DFT results

HfZr in P-6m2, -1.5% biaxial strain in the (0001) plane | DFT-PBEsol | volume: 21.6 Å^3/atom
Ge2ZrHfO6 in P4/mmm | DFT-PBEsol | mass density: 6.283 g cm⁻³ | average nearest-neighbor distance: 2.198 Å | lattice parameter a: 4.072 Å | lattice parameter c: 8.146 Å | ⟨d⟩ from the Hf site to its 6 NNs: 2.031 Å
titanium molybdenum tantalum sulfide (TiMo2TaS8) in Pmm2 | r2SCAN+rVV10 | formation energy per atom: -1.17 eV/atom
MoCo3 in P-6m2 | PET-OMat-S (machine-learned potential) | volume: 12.1 Å^3/atom; vs observed: MoCo3 (P63/mmc): volume = 11.69 Å³/atom (diffraction)
Ti-Ta-Mo compound TiTaMo6 in P4/mmm, at 1.5 GPa | rSCAN | DOS near E_F (about ±0.2 eV): 0.544 states/eV per atom
tungsten cobalt phosphide (W4CoP) in P4/mcc | MS2 | DOS near E_F (about ±0.4 eV): 0.474 states/eV per atom
calcium magnesium hafnium phosphide (CaMgHf2P4) in P4/mmm | LAK | volume: 19.7 Å^3/atom
KBa2Co3O6 in Fmm2 | DFT-r2SCAN | calculated k-mesh bandgap (can be wider than the actual bandgap, values under 0.1 eV given as 0): 0.00 eV
Li-Mg-Co-Au compound Li2Mg4CoAu in R-3m, [0001] axis strained uniaxially by +2.4% | MACE-MPA-0 (machine-learned potential) | volume: 17.2 Å^3/atom
hafnium tungsten oxide (HfWO4) in Pmn21, (001) plane strained biaxially by -1.2% | DFT-r2SCAN | DOS near E_F (about ±0.4 eV): 0.324 states/eV per atom
tin lead oxide (SnPbO3) in Amm2, (001) plane strained biaxially by -3.6% | DFT (LDA) | longest O–neighbour distance in the first coordination sphere: 2.082 Å | lattice strain perpendicular to the (001) planes: 3.146 %
W3MoSe6Te2 in Pm, -2.4% biaxial strain in the (001) plane | GLLB-SC (remark: doubtful) | conduction-band effective mass: 0.42 m_0
tantalum pentoxide in I4/mmm | DFT-PBE | calculated band-gap energy: 1.56 eV; vs observed: Ta2O5 (phase not stated): band gap = 4.2 eV (300 K)
indium gallium oxide (InGaO3) in R3c, (11-20) plane strained biaxially by -1.6% | PET-MAD-S 1.6 (machine-learned potential) | E_strained − E_unstrained: 5.533 meV/atom | mean in-plane stress (negative in compression): -5.228 GPa
HfZrGe2O8 in P422, (001) plane strained biaxially by +2.4% | DFT-PBE | calculated band-gap energy: 3.41 eV
PbSnSTe in Pmm2, (001) plane strained biaxially by +3% | DFT-PBE | volume: 33.1 Å^3/atom
AuTe2I in Pmma, (001) plane strained biaxially by -2.4% | DFT-r2SCAN | E_strained − E_unstrained: 7.287 meV/atom | mean in-plane stress (negative in compression): -1.527 GPa
yttrium scandium gallium nitride (YSc2Ga3N6) in C2/m | PET-OMAD-S (machine-learned potential) | G_H: 113.4 GPa | polycrystalline Young's modulus (Hill): 277.0 GPa | isotropic Poisson ratio (VRH): 0.221 | aggregate compressional wave velocity V_P: 7.364 km/s | shear sound speed (polycrystalline): 4.405 km/s | Θ_D (elastic): 649.1 K
ZrTi3O8 in Cmmm | rigid-ion Morse (force field) | volume: 11.0 Å^3/atom
Li-Pt compound LiPt2 in Fd-3m | DFT-PBE | aggregate compressional wave velocity V_P: 4.245 km/s | shear sound speed (polycrystalline): 2.348 km/s | Θ_D (elastic): 302.3 K
Er3Co6Sn5 in Immm | DFT-PBE | lattice parameter a: 4.296 Å | b-axis lattice constant: 9.627 Å | lattice parameter c: 12.31 Å
Hf-Zr-W-Mo compound HfZrW2Mo2 in Imm2, (001) plane strained biaxially by +1.5% | PET-MAD-S 1.6 (machine-learned potential) | volume: 18.5 Å^3/atom
γ-cobalt orthosilicate, (110) plane strained biaxially by +2.4% | rigid-ion Morse (force field) | E_strained − E_unstrained: 11.19 meV/atom | mean in-plane stress (negative in compression): 7.434 GPa
cadmium zinc telluride (CdZn2Te3) in P3m1, [1-100] axis strained uniaxially by +2% | DFT (LDA) | directionally averaged hole effective mass (harmonic mean): 0.177 m_0 | E_strained − E_unstrained: 1.914 meV/atom | σ (uniaxial, tension positive): 1.065 GPa
BeCd2Se2Te in P3m1 | DFT-PBE | softest optical mode frequency at q = 0 (negative if unstable): 30.91 cm-1
lanthanum ferrite in R-3c, at 8 GPa | DFT-PBEsol | lattice parameter a: 5.361 Å | lattice parameter c: 12.92 Å | mass density: 7.521 g cm⁻³ | average nearest-neighbor distance: 2.009 Å | shortest bond length from O to its first coordination sphere: 1.900 Å | longest O–neighbour distance in the first coordination sphere: 1.900 Å; vs observed: LaFeO3 (orthorhombic, Pnma) at ambient pressure: density = 6.63 g/cm³
AlB3P4 in Amm2 | rVV10 | directionally averaged hole effective mass (harmonic mean): 0.501 m_0
KMgP in P4/nmm | WC | calculated min. direct gap: 1.804 eV
HfTiS4 in P-3m1, +2% biaxial strain in the (0001) plane, other dimensions held | PBE+D3(BJ) | softest optical mode frequency at q = 0 (negative if unstable): -25.85 cm-1
γ-TiH in P42/mmc | DFT-PBE | DOS near E_F (about ±0.2 eV): 0.563 states/eV per atom | mean Fermi velocity ⟨v_F⟩: 2.532 10⁵ m/s
Ga5N2P3 in Imm2, at 3 GPa | DFT-r2SCAN | volume: 15.9 Å^3/atom
TlBPAs in R3m, in the InBPAs lattice | DFT-r2SCAN | DOS at the Fermi level: 0.076 states/eV per atom